| compound | symmetry | case | theory | remark | result | experimental value |
|---|---|---|---|---|---|---|
| HfSnO4 | P21/m | - | rev-vdW-DF2 | - | theoretical minimum direct energy gap 2.718 eV | - |
| ordered PbZr0.5Ti0.5O3 | P4/mmm | - | AM05 | - | conduction-band effective mass 0.75 m_e | - |
| trigonal Se | P3221 | pressure: 1 GPa | hybrid DFT (HSE06) | - | theoretical minimum direct energy gap 0.993 eV | Se (P3221) at ambient pressure: smallest direct gap = 1.95 eV (at an unstated temperature) |
| YSe | Fm-3m | fixed YS cell | DFT (LDA) | - | bulk modulus 159 GPa | YSe (Fm-3m): bulk modulus = 82 GPa (powder, high-pressure energy-dispersive XRD) |
| Zn5STe4 | R3m | - | DFT-PBEsol | - | conduction-band effective mass 0.11 m_e | - |
| SiGe | P3m1 | - | DFT-PBE | - | elastic Debye temperature θD 445.9 K | - |
| AlBNAs | P3m1 | fixed AlBNP cell | r2SCAN+rVV10 | - | theoretical band gap Eg 0.0 eV | - |
| WSeTe | - | nanosheet, εxx = +2.25%, other strain components zero, x ∥ shortest lattice vector | HSE06@PBE | doubtful | ionisation energy 5.4 eV | - |
| ordered CdSn0.5Si0.5O3 | R3 | - | DFT-PBEsol | - | conduction-band effective mass 0.21 m_e | - |
| Na2Hg | I4/mcm | - | revPBE | doubtful | DOS near EF (about ±0.2 eV) 0.391 states/eV per atom | - |
| CuInSe2 | I41/amd | - | DFT (r2SCAN) | - | average volume per atom 20 Å^3/atom | CuInSe2 (I-42d): volume = 24.29 Å³/atom (diffraction) |
| Cd5ZnSSe5 | Cm | +1.2% uniaxial deformation along [010] | DFT (r2SCAN) | - | conduction-band effective mass 0.11 m_e | - |